DFT results

Q: What does GLLB-SC give for Sn<sub>2</sub>SSe<sub>3</sub> in Pm?
A: The calculated lowest direct band-gap energy E<sub>dir</sub> is 1.355 eV.

Q: What does DFT-PBE give for a substitutional Fe impurity at the Ni site in NiCu in P-6m2 (1 in 18)?
A: The energy of substitution is 0.08 eV.

Task: estimate the DFT (LDA) result for a 2D form of HfZrSe<sub>4</sub> in C2/m (1 layer) (remark: doubtful: it includes the strain energy of another functional's geometry).
Answer: E<sub>f</sub> -1.27 eV/atom

Task: estimate the DFT-PBE result for a substitutional Pb impurity at the Ga site (site 3 of 3) in In<sub>2</sub>Ga<sub>3</sub>P<sub>5</sub> in Cm (11.1% Pb) (remark: doubtful).
Answer: total magnetization of the cell 0.228 μ_B and maximum atom-resolved spin moment 0.024 μ_B

Task: estimate the HSEsol result for a marcasite-type ruthenium diantimonide(100) slab (6.0 Å film) (remark: doubtful: the step to a band edge, which was taken from another method's bands, may not hold here).
Answer: work function φ 4.75 eV

Q: What does DFT (LDA) give for a 2D form of thallium thiogallate (TlGaS<sub>2</sub>) in P3m1 (4 layers) (remark: doubtful)?
A: The work function φ is 6.74 eV.

Task: estimate the PBE+D3(BJ) result for the (010) surface of GaAlS3 in Cm (5.4 Å film).
Answer: valence band maximum below the vacuum level 5.74 eV

Q: What does LDA (VWN) give for a 2D form of alpha-platinic oxide in P-3m1 (2 layers)?
A: The directional harmonic mean hole mass ⟨1/m<sub>h</sub>*⟩⁻¹ is 2.144 mₑ.

Q: What does DFT-HSE06 give for ZrHf<sub>2</sub>TiO<sub>8</sub> in C222?
A: The calculated bandgap energy is 4.49 eV.

Task: estimate the rVV10 result for NbSiC<sub>2</sub> in P6<sub>3</sub>mc.
Answer: N(E) within ~0.4 eV of E<sub>F</sub> 0.405 states/eV per atom

Q: What does PET-MAD-S 1.6 (machine-learned potential) give for ScGaAs<sub>2</sub> in P3m1?
A: The highest Gamma-point phonon wavenumber of the calculated cell is 283.0 cm-1.

Task: estimate the DFT-PBEsol result for TaNbCS in Imm2.
Answer: transverse elastic wave velocity in the polycrystal 4.114 km s⁻¹ and Debye temperature Θ<sub>D</sub> from the average sound velocity 574.3 K

Task: estimate the DFT-r2SCAN result for the (001) surface of wulfenite (PbMoO4) in I41/a (12.0 Å film).
Answer: E<sub>surf</sub> 0.32 J/m2

Q: What does PBE+D3(BJ) give for a 2D form of W<sub>3</sub>MoS<sub>7</sub>Te in Cm (2 layers)?
A: The CBM effective mass is 0.47 mₑ.

Task: estimate the DFT-PBEsol result for a rock salt sodium bromide(001) slab (5.9 Å film).
Answer: E<sub>surf</sub> 0.14 J/m2
In the lab, it shows a surface energy of 0.178 J/m² ((001) face, extrapolated to 0 K, cleavage or contact angle).

Q: What does rSCAN give for lutetium(III) nitride (LuN) in Fm-3m?
A: The atomic volume is 13.1 Å³/atom.
In the lab, it shows a volume of 13.53 Å³/atom (diffraction).